Within HSE, CaMgO6Si2 diopside is found to have a formation energy of -3.04 eV per atom. When it is measured, the formation enthalpy is -3206.2 kJ/mol, or -3.323 eV/atom (diopside, 298 K).

2H-S2Sn [P-3m1] (geometry optimized at the r²SCAN+rVV10 level) was studied in GGA-PBEsol (remark: on the structure from r²SCAN+rVV10), where its electronic permittivity equals 7.68. When it is measured, the electronic permittivity is 5.7 (along c, infrared reflectivity).

helvite (Be3Mn4O12SSi3) was studied in SCAN, where its elastic constant C33 equals 171 GPa, its elastic constant C44 equals 55.4 GPa and its elastic constant C66 equals 55.4 GPa.

monoclinic AsNaS2 [P2_1/c] was studied in HSEsol, where its formation energy equals -0.67 eV per atom.

orthorhombic La2S3 [Pnma] was studied in RPBE, where its volume equals 26.0 Å³ per atom. Experimentally, La2S3 (Pnma) has a volume of 25.78 Å³/atom (diffraction).

tetragonal CeK2O8P2 [I4_1/amd] was studied in PBE+D3, where its volume equals 16.2 Å³ per atom. As measured, CeK2O8P2 (I41/amd) has a volume of 15.86 Å³/atom (diffraction).

MnP-type GeRh was studied in rVV10, where its lattice constant a equals 5.743 Å, its lattice constant b equals 3.432 Å and its lattice constant c equals 6.500 Å. In the lab, it shows a = 5.704, b = 3.215, c = 6.504 Å (orthorhombic MnP-type, Pnma setting, single crystal X-ray diffraction, on the paper's own axes).

Within LAK, CrSb2 [Pnnm] is found to have a volume of 25.1 Å³ per atom. As measured, it has a volume of 22.59 Å³/atom (diffraction).